Compound & Symmetry & System & Functional & Remark & Result & experimental value \\
\hline
AlN (aluminum nitride) & - & under an applied pressure of 3 GPa & GGA-PBE & - & lowest zone-center optical phonon frequency (negative if imaginary) 236.5 1/cm; direction-averaged optical dielectric constant 4.520 & AlN (P63mc) at ambient pressure: electronic permittivity 4.6 \\
YAlO$_3$ (yttrium orthoaluminate) & R$\bar{3}$c, #167 & (0001)-plane biaxial strain: +3% & HSE06@PBE & - & calculated band gap 6.43 eV & - \\
Ba$_3$Au$_2$ & R$\bar{3}$, #148 & (0001)-plane biaxial strain: +2% & PBE+D3 & - & density of electronic states g(E) within roughly 0.4 eV on either side of the Fermi level 0.784 states/eV per atom & - \\
GaN (gallium nitride) & - & (0001)-plane biaxial strain: +1.2% & Stillinger-Weber (force field) & - & E$_{strained}$ − E$_{unstrained}$ 4.193 meV per atom; mean in-plane stress (negative in compression) 4.826 GPa & - \\
ZrGeSi4N8 & Pm & +3% uniaxial strain along [001] & GFN1-xTB (tight binding) & - & E$_{strained}$ − E$_{unstrained}$ 4.080 meV per atom; σ (uniaxial, tension positive) 3.583 GPa & - \\
AlB3N4 & Imm2 & at 1.5 GPa & PBE+D3(BJ) & doubtful & harmonic mean of the directional hole effective masses 1.109 m₀ & - \\
Ge$_7$Si$_5$ & P3m1, #156 & - & SevenNet-l3i5 (machine-learned potential) & - & lowest zone-center optical phonon frequency (negative if imaginary) 41.51 1/cm & - \\
BaNi$_2$As$_2$ & C2/m, #12 & (001)-plane biaxial strain: +2%, cell clamped out of plane & GGA-PBE & - & mean nearest-neighbour distance 2.586 Å; smallest first-neighbour distance of barium 3.490 Å; longest center-to-vertex distance in the Ba coordination polyhedron 4.253 Å & - \\
Ni$_5$Si$_3$ & Cmmm, #65 & - & GGA-PBE & - & density of electronic states g(E) within roughly 0.2 eV on either side of the Fermi level 0.444 states/eV per atom; arithmetic mean of the Voigt and Reuss shear moduli 73.55 GPa; VRH-averaged elastic modulus E 196.7 GPa; polycrystalline Poisson's ratio ν (Hill average) 0.337; isotropic aggregate V$_P$ 6.500 km s⁻¹; v$_t$ (polycrystal) 3.221 km s⁻¹ & Ni5Si3 (phase not stated): Young's modulus 176.58 GPa \\
LiAgF4 & P21/c & +4.5% uniaxial strain along [100] & GGA-PBEsol & doubtful & harmonic mean of the directional hole effective masses 4.958 m₀ & - \\
CaMg$_2$Bi$_2$ & P$\bar{3}$m1, #164 & under uniaxial strain of +1% in the [1$\bar{1}$00] direction & r2SCAN meta-GGA & - & volume per atom 30.2 Å3/atom & unstrained CaMg2Bi2 (P-3m1): volume 29.76 Å³/atom (diffraction) \\
InP (indium phosphide) & P6$_3$mc, #186 & same cell size and shape as InAs & GGA-PBE & doubtful & arithmetic mean of the Voigt and Reuss shear moduli 26.90 GPa; VRH-averaged elastic modulus E 63.29 GPa; C11 71.33 GPa; C12 17.47 GPa; C13 8.74 GPa; C33 80.71 GPa & unstrained InP (F-43m): shear modulus 34 GPa; unstrained InP (zincblende, F-43m): Young's modulus 92 GPa (single crystal, 300 K, any direction within (111) plane, derived from measured elastic constants, ultrasound velocity) \\
infinite-layer CaCoO$_2$ & P4/mmm, #123 & - & PW91 & - & density of electronic states g(E) within roughly 0.2 eV on either side of the Fermi level 0.807 states/eV per atom; mean Fermi velocity ⟨v$_F$⟩ 2.535 10⁵ m/s & - \\
KCuMnN$_2$ & P$\bar{4}$m2, #115 & - & SevenNet-0 (machine-learned potential) & - & lowest zone-center optical phonon frequency (negative if imaginary) 66.95 1/cm & - \\
Zr$_5$C$_2$N$_3$ & I4/mmm, #139 & - & MACE-MPA-0 (machine-learned potential) & - & lowest zone-center optical phonon frequency (negative if imaginary) 111.0 1/cm & - \\
Li$_2$TiSiO$_5$ (lithium titanium silicate) & P4/nmm, #129 & (001)-plane biaxial strain: -0.75% & GGA-PBEsol & - & lowest zone-center optical phonon frequency (negative if imaginary) -30.79 1/cm; direction-averaged optical dielectric constant 3.578; orientationally averaged refractive index in the long-wavelength limit 1.892; birefringence Δn (n$_e$ − n$_o$) -0.064 & - \\
In$_5$Sn & R32, #155 & (0001)-plane biaxial strain: -2% & GGA-PBEsol & - & mean in-plane stress (negative in compression) 0.373 GPa & - \\
ZrTa3AlC5 & R3m & -2.25% uniaxial strain along [0001] & GGA-PBE & - & density of electronic states g(E) within roughly 0.2 eV on either side of the Fermi level 0.221 states/eV per atom & - \\
TaW & Cmmm, #65 & (100)-plane biaxial strain: -1.2% & GGA-PBEsol & - & density of electronic states g(E) within roughly 0.2 eV on either side of the Fermi level 0.676 states/eV per atom; mean Fermi velocity ⟨v$_F$⟩ 6.825 10⁵ m/s; E$_{strained}$ − E$_{unstrained}$ 5.706 meV per atom; mean in-plane stress (negative in compression) -4.804 GPa & - \\
ordered Ba0.5Sr0.5HfO3 & #123 & biaxially strained by -1.5% in the (001) plane & DFT-LDA & - & calculated band gap 3.49 eV & - \\
HfGeO$_4$ (hafnium germanate) & Pmmn, #59 & - & HSE06 hybrid DFT & - & calculated band gap 3.21 eV & - \\
LaYTa$_2$O$_8$ & C2, #5 & - & DFT-LDA & - & calculated E$_g$ (direct) 4.037 eV & - \\
Rb$_6$SbPTe$_8$ & Amm2, #38 & - & HSE06 hybrid DFT & - & calculated band gap 1.18 eV & - \\
BaCaZr$_2$O$_6$ & Imm2, #44 & - & GGA-PBEsol & - & volume per atom 13.8 Å3/atom & - \\